According to PET-OMAD-S (machine-learned potential), CsK₂InCl₄ (P2/m, monoclinic) (with the lattice vectors of RbK₂InCl₄) has a lowest zone-center optical phonon frequency (negative if imaginary) of 28.75 cm-1.
At the HSEsol level, Cd₄Co (I4/m, tetragonal) (biaxially strained by +0.75% in the (001) plane) shows a computed bandgap of 0.0 eV.
At the r²SCAN level, WAlO4 (C2/m) shows a mean atomic volume of 10 A^3/atom. In experiments on WAlO4 (C2/m), the volume is 9.78 Å³/atom (diffraction).
At the GW (G0W0 from PBE) level, 6R-PbI₂ (R3̄m, rhombohedral) shows a computed lowest direct bandgap of 3.171 eV. Experiment gives PbI2 (hexagonal, P-3m1) a band gap of 2.32 eV (298 K).